First-principles data

According to DFT-LDA, C26H26S2 (P-1) (at 3 GPa) (remark: doubtful) has a mean electron effective mass of 2.19 m_e.

At the r²SCAN+rVV10 level, Co₃Al₄ (I4/mmm, no. 139) shows a formation energy of -0.3 eV/atom.

At the DFT (r2SCAN) level, Ca2RuO4 (I4/mmm) shows a volume of 13 Å³/atom. Measurements on Ca2RuO4 (Pbca) find a volume of 12.69 Å³/atom (diffraction).

According to DFT (PBEsol), Ta₂Co₃Ag₂ (R3m, no. 160) has a formation energy of 0.3 eV/atom.

According to MVS, IrCo₂PtSi₄ (Pmmm, no. 47) has a net magnetic moment of 0.2 μB/atom.

At the DFT (PBEsol) level, K₂AlF₆ (P3̄m1, no. 164) shows a volume of 14 Å³/atom.

At the DFT (r2SCAN) level, RbLiCrO₄ (P31c, no. 159) shows a formation energy of -2.1 eV/atom.

At the hybrid DFT (HSE06) level, Sr₃Ga₂S₆ (I4/mmm, no. 139) (remark: doubtful: it includes the strain energy of another functional's geometry) shows a formation energy of -1.5 eV/atom.

According to DFT (r2SCAN), ZrS₃ (zirconium trisulfide) (Cmcm, no. 63) (under uniaxial strain of +0.5% in the [001] direction) has a theoretical smallest direct gap of 1.374 eV. In the lab, unstrained ZrS3 (ZrSe3 type, P21/m) shows a smallest direct gap of 2.57 eV (single crystal, E perpendicular to b, optical absorption).

At the BEEF-vdW level, NiGeF₄ (C2/c, no. 15) (under 3 GPa pressure) shows a net magnetic moment of 0.3 μB/atom.

According to MACE-MPA-0 (machine-learned potential), Ca3Fe2O5F2 (I4/mmm) has a shear modulus (Hill average) of 20.80 GPa, a Young's modulus (Hill average) of 58.94 GPa, an elastic constant C11 of 169.3 GPa, an elastic constant C12 of 117.1 GPa, an elastic constant C13 of 84.04 GPa and an elastic constant C33 of 158.3 GPa.

According to hybrid DFT (HSE06), CrRuP (Pnma, no. 62) has an onset of strong absorption (10 per μm) of 1.197 eV, a reflectance at 589 nm of 53.95 %, a refractive index at 589 nm of 4.912, an extinction coefficient at 589 nm of 2.777, a refractive index at 193 nm of 1.966 and an extinction coefficient at 193 nm of 2.011.